Calculated properties

| Compound | Symmetry | Case | Method | Remark | Result | measured |
|---|---|---|---|---|---|---|
| cotunnite-type strontium dihydride | Pnma | (001) face, 18.0 Å film | r2SCAN | - | E<sub>vac</sub> − E<sub>VBM</sub> 4.57 eV | - |
| YOH | P4/nmm | - | PBE | - | E<sub>form</sub> -2.29 eV per atom | - |
| Zr4CN3 | R-3m | Hf substituting for Zr (next to 3 C and 3 N), 1 in 16 | PET-MAD-S 1.6 (machine-learned potential) | - | energy of substitution -0.03 eV | - |
| rhombohedral indium(II) telluride | R3m | ultrathin sheet, 1 layer | PBEsol+D3(BJ) | - | calculated E<sub>gap</sub> 1.56 eV | InTe (P63/mmc): band gap 2.1 eV (film, 1 layer, scanning tunnelling spectroscopy) |
| tetragonal manganese distannide | I4/mcm | (101) face, 8.2 Å film | PBE | - | work function Φ 4.33 eV | - |
| Ta<sub>2</sub>LiS<sub>4</sub> | - | neutral Ta vacancy (VTa) in a sheet, 28-atom cell | PBEsol | - | distance between the outermost atomic planes 9.547 Å; mean outward NN displacement Δr around the defect 0.029 Å; maximum host-atom displacement 0.179 Å | - |
| wurtzite cadmium(II) telluride | - | (11-20) face, 4.6 Å film | LDA | - | EA 3.32 eV | CdTe (F-43m): electron affinity 4.28 eV |
| FeRh | - | (110) film, about 11 Å thick | PBE | - | work function Φ 4.76 eV | - |
| tetragonal KCsCl<sub>2</sub> | P4/mmm | - | PBE | - | static k value 10.9 | - |
| hexagonal Rh<sub>3</sub>W | P6<sub>3</sub>/mmc | - | PBEsol | - | D(E) averaged from about 0.2 eV below to about 0.2 eV above E<sub>F</sub> 0.742 states/eV per atom | - |
| NaH | Fm-3m | Al substituting for Na, 1 in 16 | HSE06@PBE | - | calculated largest E<sub>g</sub> near the Fermi energy 2.179 eV; calculated E<sub>gap</sub> (HOMO-LUMO) 2.179 eV | - |
| Ba2Ge | Pnma | Al substituting for Ge, 1 in 8 | RPBE | doubtful: it includes the strain energy of another functional's geometry | energy of substitution 1.55 eV | - |